DFT results

When ordered Si1.5Ge0.5C (C222, No. 21) (at 6 GPa) is calculated with r²SCAN, the lattice constant a is 4.674 Å, the lattice constant b is 13.98 Å, the lattice constant c is 4.716 Å, the density is 3.898 g/cm³, the mean distance to the nearest neighbour is 1.980 Å and the shortest distance from Ge to its first shell of neighbours is 2.228 Å.
When ordered SnS0.25Te0.75 (R3m, No. 160) (on the lattice of Ge4STe3) is calculated with r²SCAN, the bulk modulus is 76 GPa.
We ran r²SCAN on Ga3Al5N8 (Pm) (Pm order with 50% unlike pairs) and found that its formation energy is -1.31 eV per atom.
When Sr2La2NiW2O12 (R-3m) (at 10 GPa) is calculated with r²SCAN, the largest spin moment on one atom is 1.627 μB. Measurements on Sr2La2NiW2O12 (R-3) at ambient pressure find an ordered moment of 1.84 μB (for Ni, 1.7 K, neutron powder diffraction).
We ran r²SCAN on Ni5Zr (C2/m, No. 12) and found that its density is 8.819 g/cm³, its mean distance to the nearest neighbour is 2.465 Å, its lattice constant a is 8.077 Å, its lattice constant b is 3.659 Å, its lattice constant c is 5.161 Å and its β of the conventional cell is 108.2 °.
We ran DD-RSH-CAM on Se2W (P-6m2, No. 187) (-1.5% biaxial strain in the (0001) plane) and found that its computed band gap is 1.66 eV. Experiment gives unstrained Se2W (P63/mmc) a band gap of 1.2 eV (indirect).
We ran DD-r2SCANH on ordered Ga0.8Al0.2P (I-4m2, No. 119) (at 6 GPa) and found that its computed band gap is 2.23 eV.
We ran HSE on ordered CdS0.8Te0.2 (I-4, No. 82) and found that its density is 4.984 g/cm³, its mean distance to the nearest neighbour is 2.579 Å, its lattice constant a is 9.511 Å, its lattice constant c is 6.026 Å and its mean distance from the Cd site to its 4 nearest neighbours is 2.610 Å.
We ran Stillinger-Weber (force field) on ordered Zn0.875Hg0.125Se0.875Te0.125 (P3m1, No. 156) (-2% uniaxial strain along [0001]) and found that its volume is 23.9 Å³ per atom.
When Cl (Pbca, No. 61) is calculated with DFT-LDA (remark: doubtful: it relaxed to a cell whose proportions differ from the given one's by over 8%), the electron effective mass is 1.41 electron masses.
We ran EAM (force field) on Fe7Pt (P4/mmm) and found that its lowest optical phonon at the zone centre (negative if imaginary) is 108.2 cm⁻¹.
We ran r2SCAN+D3(BJ) on C8H6O4 (P-1, No. 2) (at 1 GPa) (remark: doubtful: two programs disagree under rVV10) and found that its change in volume is -5.728 %.
We ran r²SCAN on A15 V3Si (Pm-3n) (+1% uniaxial strain along [110]) and found that its density is 5.838 g/cm³, its mean distance to the nearest neighbour is 2.396 Å, its shortest distance from Si to its first shell of neighbours is 2.612 Å, its longest distance from Si to its first shell of neighbours is 2.625 Å and its mean transverse strain is -0.369 %. In experiments on unstrained V3Si (A15, Pm-3n), the density is 5.67 g/cm³ (fast-neutron irradiated, hydrostatic weighing).
When La2Pt (Pnma, No. 62) is calculated with mBEEF, the formation energy is -0.94 eV per atom.
We ran GGA-PBEsol on La2Au6Si (P-3m1) and found that its lowest optical phonon at the zone centre (negative if imaginary) is 47.46 cm⁻¹.
When Li8TiSnO8 (Amm2) is calculated with MACE-MPA-0 (machine-learned potential) (remark: without LO-TO splitting), the highest zone-center phonon is 702 cm⁻¹.
We ran PET-OMat-S (machine-learned potential) on Ag2Al5Cu2Rh (Cm, No. 8) and found that its bulk modulus is 102 GPa.
We ran PBEsol+D3 on Ge3As2Sb (C2/m) (-1.5% biaxial strain in the (001) plane) (remark: doubtful: it relaxed to a cell whose proportions differ from the given one's by over 8%) and found that its energy relative to the unstrained cell is 4.696 meV/atom and its mean in-plane stress, positive in tension is -2.187 GPa.
We ran PET-MAD-S 1.6 (machine-learned potential) on RbGaTe2 (Ama2) and found that its formation energy is -0.82 eV per atom.
We ran r²SCAN on MnS2Te (R-3m, No. 166) (+2% biaxial strain in the (0001) plane, other dimensions held) and found that its density of states within about 0.2 eV of the Fermi level is 0.563 states/eV per atom, its mean Fermi velocity is 4.721 10⁵ m/s, its spin polarisation near the Fermi level is 47.87 % and its largest spin moment on one atom is 4.083 μB.
When H5ScSn (Immm, No. 71) is calculated with PET-MAD-S 1.6 (machine-learned potential) (remark: without LO-TO splitting), the highest zone-center phonon is 1811 cm⁻¹.
We ran MACE-MPA-0 (machine-learned potential) on HgMn6Se7 (I-4m2, No. 119) and found that its lowest optical phonon at the zone centre (negative if imaginary) is 21.59 cm⁻¹.
When MgPbSe3Sn (P21/m, No. 11) is calculated with GGA-PBEsol, the volume is 28.0 Å³ per atom.
When GePtTi (P4/nmm, No. 129) is calculated with r²SCAN, the formation energy is -0.62 eV per atom.
We ran rev-vdW-DF2 on La2GeI2 (R-3m) (at 2 GPa) and found that its lattice constant a is 4.381 Å, its lattice constant c is 31.36 Å, its density is 5.776 g/cm³, its mean distance to the nearest neighbour is 3.122 Å, its shortest distance from I to its first shell of neighbours is 3.253 Å and its longest distance from I to its first shell of neighbours is 3.253 Å. Experimentally, La2GeI2 (R-3m) at ambient pressure has a = 4.465, c = 32.591 Å (diffraction).
We ran GGA-PBEsol on Pu (Fddd, No. 70) (+1.2% biaxial strain in the (010) plane) and found that its volume is 17.0 Å³ per atom. Measurements on unstrained Pu (P21/m) find a volume of 20.03 Å³/atom (diffraction).
We ran HSE on ordered Mg0.5Cd0.5SnSb2 (I-4, No. 82) and found that its volume is 34.8 Å³ per atom.
When As2Mn2O7 (C2/m, No. 12) (spins alternating (001) planes) is calculated with r²SCAN, the density is 4.429 g/cm³ and the mean distance to the nearest neighbour is 1.770 Å.
We ran r²SCAN on C2GaSeTi4 (P-6m2, No. 187) and found that its density is 5.578 g/cm³, its mean distance to the nearest neighbour is 2.284 Å, its lattice constant a is 3.167 Å, its lattice constant c is 12.48 Å and its mean distance from the Se site to its 6 nearest neighbours is 2.595 Å.
When stannite-type Cu2S4SnZn (+2.25% uniaxial strain along [110]) is calculated with GGA-PBEsol, the energy relative to the unstrained cell is 2.527 meV/atom and the uniaxial stress, positive in tension is 1.922 GPa.
We ran GGA-PBEsol on Rb2NaP (P63/mmc) (remark: without LO-TO splitting) and found that its highest zone-center phonon is 169 cm⁻¹.
When SC16 AsGa (+2.4% biaxial strain in the (001) plane) is calculated with PBEsol+D3, the energy relative to the unstrained cell is 10.08 meV/atom and the mean in-plane stress, positive in tension is 3.072 GPa.